| Compound | Symmetry | System | Functional | Result | expt. |
|---|---|---|---|---|---|
| TiMoGe2Si2 | C2, monoclinic | - | LDA | density of electronic states g(E) within roughly 0.2 eV on either side of the Fermi level 0.413 states/eV per atom | - |
| V4Cr | R-3m, rhombohedral | under 12 GPa pressure | GGA-PBEsol | density of electronic states g(E) within roughly 0.2 eV on either side of the Fermi level 1.291 states/eV per atom | - |
| LaMo2Si2C | P4/mmm, tetragonal | - | LDA (VWN) | density of electronic states g(E) within roughly 0.2 eV on either side of the Fermi level 0.507 states/eV per atom | - |
| Hf2V2CN3 | P4/mmm, tetragonal | - | HSE06 | density of electronic states g(E) within roughly 0.2 eV on either side of the Fermi level 0.181 states/eV per atom; spin polarization P close to the Fermi level 9.31 % | - |
| Pt2AgB | P-3m1, trigonal | - | HSE06 | density of electronic states g(E) within roughly 0.2 eV on either side of the Fermi level 0.212 states/eV per atom; average electron speed at the Fermi level 7.798 10⁵ m/s | - |
| MoPtAl2 | P4/mmm | - | WC | density of electronic states g(E) within roughly 0.2 eV on either side of the Fermi level 0.697 states/eV per atom; average electron speed at the Fermi level 3.430 10⁵ m/s | - |
| Ta2MoSe4Te2 | P3m1, trigonal | -2.4% [11-20] uniaxial strain | HISS | density of electronic states g(E) within roughly 0.2 eV on either side of the Fermi level 0.529 states/eV per atom | - |
| BaLa3 | P4/mmm, tetragonal | - | r²SCAN | density of electronic states g(E) within roughly 0.2 eV on either side of the Fermi level 1.415 states/eV per atom; average electron speed at the Fermi level 3.022 10⁵ m/s; direction-averaged ωp 3.561 eV; ωp (basal plane) 3.784 eV; c-axis Drude plasma frequency 3.067 eV; orientation-averaged ρλ product 15.57 10⁻¹⁶ Ω m² | - |
| nickel disilicide | Fm-3m, cubic | - | r²SCAN | density of electronic states g(E) within roughly 0.2 eV on either side of the Fermi level 0.274 states/eV per atom; average electron speed at the Fermi level 6.650 10⁵ m/s; direction-averaged ωp 5.349 eV; orientation-averaged ρλ product 13.87 10⁻¹⁶ Ω m² | plasma energy 4.6 eV (Drude fit to optical constants) |
| ZrReSe3Te | P3m1, trigonal | under 4 GPa pressure | LDA | density of electronic states g(E) within roughly 0.2 eV on either side of the Fermi level 0.712 states/eV per atom | - |
| BaAuGaSn2 | I4mm, tetragonal | - | r2SCAN+SOC | density of electronic states g(E) within roughly 0.2 eV on either side of the Fermi level 0.309 states/eV per atom | - |
| V4InSnC2 | P-6m2, hexagonal | - | r²SCAN | density of electronic states g(E) within roughly 0.2 eV on either side of the Fermi level 0.727 states/eV per atom | - |